Task: estimate the HSE result for SnGe4Se5 [Immm] (remark: doubtful: it includes the strain energy of another functional's geometry).
Answer: formation energy -0.18 eV per atom

Q: What does DFT-LDA give for Ca2MoO4 [I4/mmm] (remark: doubtful: it includes the strain energy of another functional's geometry)?
A: The formation energy is -2.96 eV per atom.

Task: estimate the PET-OMAD-S (machine-learned potential) result for Zr3Si5C8 [P3m1].
Answer: formation energy -0.01 eV per atom

Q: What does r²SCAN give for CaSc2Te4 [I422]?
A: The formation energy is -1.30 eV per atom.

Task: estimate the r2SCAN+rVV10 result for Ti3MoSe8 [P-3m1].
Answer: formation energy -1.09 eV per atom

Task: estimate the LAK result for Co2NiAl4 [R-3m] (remark: doubtful: it includes the strain energy of another functional's geometry).
Answer: formation energy -0.36 eV per atom

Task: estimate the PET-MAD-S 1.6 (machine-learned potential) result for K5Br4I [C2/m].
Answer: formation energy -2.04 eV per atom

Task: estimate the PET-OMAD-S (machine-learned potential) result for In3AlN2Sb2 [Pmm2].
Answer: formation energy 0.05 eV per atom

Q: What does rVV10 give for Sn2GeMgSe4 [Pm]?
A: The formation energy is -0.57 eV per atom.

Task: estimate the r²SCAN result for Mg6Te5Se [C2/m].
Answer: formation energy -1.05 eV per atom

Q: What does r²SCAN give for KLiNb2O6 [Amm2]?
A: The formation energy is -2.78 eV per atom.

Task: estimate the MACE-MPA-0 (machine-learned potential) result for VHg2 [I4/mmm].
Answer: formation energy 0.35 eV per atom

Task: estimate the GGA-PBEsol result for Ni3Al5 [Cmmm].
Answer: formation energy -0.44 eV per atom

Q: What does DFT-LDA give for IrCuNi2Al4 [R-3m]?
A: The formation energy is -0.68 eV per atom.

Task: estimate the GGA-PBEsol result for La8Al2Sb2SeS3 [C2/m].
Answer: formation energy -1.37 eV per atom

Task: estimate the PET-OMat-S (machine-learned potential) result for Ag5Ni3 [Amm2].
Answer: formation energy 0.15 eV per atom

Task: estimate the GGA-PBEsol result for SnNi2SeS2 [C2/m].
Answer: formation energy -0.40 eV per atom

Q: What does PET-OMAD-S (machine-learned potential) give for ZnMgSe2 [Cm] (Cm order)?
A: The formation energy is -0.93 eV per atom.

Q: What does SCAN+rVV10 give for HfTi4C4P [I4/mmm] (remark: doubtful: it includes the strain energy of another functional's geometry)?
A: The formation energy is -0.82 eV per atom.

Task: estimate the MS2 result for aluminum vanadate (AlVO4) [I41/amd].
Answer: formation energy -2.58 eV per atom

Q: What does r2SCAN+D3(BJ) give for C2H8ClNOPb [P-1]?
A: The formation energy is -0.15 eV per atom.

Task: estimate the GGA-PBEsol result for SrGaBi2 [P4/mmm].
Answer: formation energy -0.44 eV per atom

Task: estimate the DFT-LDA result for CaTaN2 [I41/amd] (remark: doubtful: it includes the strain energy of another functional's geometry).
Answer: formation energy -1.72 eV per atom
In experiments on CaTaN2 (R-3m), the formation enthalpy is -643.7 kJ/mol, or -1.668 eV/atom (powder, high-temperature oxide melt drop solution calorimetry).

Q: What does PET-MAD-S 1.6 (machine-learned potential) give for Sr4N2FBr [R-3m]?
A: The formation energy is -1.84 eV per atom.